Calculated properties

SevenNet-l3i5 (machine-learned potential) predicts that In2Mg [I4/mcm] has a volume of 25.6 Å³/atom.
r2SCAN meta-GGA predicts that delafossite CuGaO$_2$ (biaxially strained by -0.5% in the (10$\bar{1}$0) plane) has a volume of 10.8 Å³/atom. As measured, unstrained CuGaO2 (R-3m) has a volume of 11.32 Å³/atom (diffraction).
vdW-DF2 gives HfMnCu$_3$Zn [R3m] (remark: not the ground state) a volume of 15.3 Å³/atom.
DFT (PBEsol) gives ZB InP a volume of 25.4 Å³/atom. Experiment gives it a volume of 25.03 Å³/atom (diffraction).
BEEF-vdW predicts that Ti$_3$Ru [P4/mmm] has a volume of 15.9 Å³/atom.
PET-OMAD-S (machine-learned potential) gives Cd$_7$SeTe$_6$ [R3m] a volume of 33.3 Å³/atom.
r2SCAN meta-GGA gives Mg3Hf2TiIr3Al3 [Imm2] (+0.75% biaxial strain in the (001) plane) a volume of 16.0 Å³/atom.
rigid-ion Morse (force field) predicts that CaGe4O9 [C2] (-1% biaxial strain in the (010) plane) has a volume of 12.7 Å³/atom.
PET-MAD-S 1.6 (machine-learned potential) gives Al$_8$NP$_7$ [P$\bar{4}$m2] (pressure: 6 GPa) a volume of 17.9 Å³/atom.
r2SCAN0 predicts that Sc$_5$YN$_6$ [P2/m] has a volume of 11.8 Å³/atom.
DFT-LDA gives Ba$_2$LaNbO$_6$ [R$\bar{3}$] a volume of 15.6 Å³/atom. Experimentally, Ba2LaNbO6 (C2/m) has a volume of 15.61 Å³/atom (300 K, diffraction).
GAM predicts that HfZrSn$_2$Te$_8$ [I$\bar{4}$m2] has a volume of 36.9 Å³/atom.
MS-PBEl gives FePdRhGe [F$\bar{4}$3m] a volume of 13.8 Å³/atom.
HSE06 hybrid DFT gives SrCa$_2$NAs [P4/mmm] a volume of 23.0 Å³/atom.
DFT (PBEsol) gives CsTiO$_6$I [P312] (biaxially strained by -3% in the (0001) plane) a volume of 16.7 Å³/atom.
rVV10 predicts that ScBrI$_2$ [Cm] has a volume of 41.2 Å³/atom.